As measured, unstrained SiO2 (P41212) has a highest zone-centre phonon of 1196 cm⁻¹ (powder, infrared spectroscopy). According to SevenNet-l3i5 (machine-learned potential), low cristobalite (silicon dioxide) (+1% uniaxial strain along [001]) (remark: without LO-TO splitting) has an ω_max(Γ) of 1178 cm-1.
According to PET-MAD-S 1.6 (machine-learned potential), Ge2 Si1 (P3m1, No. 156) (+1.5% uniaxial strain along [11-20], other dimensions held) has an E(ε) − E(0) of 1.906 meV atom⁻¹ and a stress along the uniaxial loading direction (positive for tension) of 1.903 GPa.
Measurements on InP (P63mc) find a band gap of 1.42 eV (nanostructure, 300 K, photoluminescence). At the DFT (PBEsol) level, wurtzite indium(III) phosphide shows a theoretical energy band gap of 0.6 eV.
At the mBJ level, Al4 As3 P1 (I-42m, No. 121) shows a theoretical minimum direct band gap of 2.249 eV.
Measurements on Nb (Im-3m) at ambient pressure find a volume of 17.98 Å³/atom (diffraction). At the GFN1-xTB (tight binding) level, Nb (Im-3m) (at 4 GPa) shows a volume of 18 Å³/atom.
According to r2SCAN+rVV10, Mo3 O12 W1 (Pm, No. 6) (remark: doubtful: it includes the strain energy of another functional's geometry) has a formation energy of -2.1 eV per atom.
According to DFT (PBE), Bi1 Ni2 Sb1 (P-6m2, No. 187) (on the lattice of Pd2BiSb) has a mean nearest-neighbor separation of 2.734 angstrom and a mean distance between the nickel site and the 8 closest atoms of 2.850 angstrom.
At the DFT (PBEsol) level, Al1 Ta1 (Cmmm, No. 65) shows a bulk modulus K of 167 GPa.